Cs2ZrF6 in P-3m1, (10-10) surface, 21.4 Å thick film by DFT-PBE → ionization energy 7.33 eV
In2PAs in P3m1, (11-20) surface, 6.3 Å film by DFT-PBEsol → ionization energy 5.37 eV
Si in Ia-3, (110) surface, 11.8 Å film, hydrogen-capped by DFT (LDA) → ionization energy 4.49 eV
stishovite (SiO2) in P42/mnm, (001) surface, 8.1 Å film by r2SCAN+D3(BJ)-ATM → ionization energy 7.10 eV; vs experiment: SiO2 (amorphous): ionisation energy = 9.4 eV
wurtzite ZnO in P63mc, (10-10) surface, 11.2 Å film by PW91 → ionization energy 5.95 eV; vs experiment: ionisation energy = 7.82 eV ((10-10) face)
ZrCoBi in F-43m, (110) surface, 6.6 Å thick film by SCAN → ionization energy 4.08 eV
SrCdSnH2 in P3m1, (11-20) surface, 7.1 Å thick film by RPBE → ionization energy 3.94 eV
TiGeCSi in P3m1, (11-20) surface, 5.4 Å thick film by DFT-PBE → ionization energy 4.64 eV
zinc blende GaP, (110) surface, 15.6 Å thick film by DFT-r2SCAN → ionization energy 5.59 eV; vs experiment: ionisation energy = 6.01 eV ((110) face)
ordered Ga0.5Al0.5N, slab cut parallel to the (11-20) plane, t ≈ 8 Å, outermost Ga atoms replaced with Sc by DFT-PBEsol → ionization energy 4.40 eV
Al2NP in P3m1, (11-20) surface, 6.9 Å thick film by PBEsol+D3(BJ) → ionization energy 5.27 eV
In2SeS in Pm, sheet, 2 layers by r2SCAN+D3(BJ) → ionization energy 6.09 eV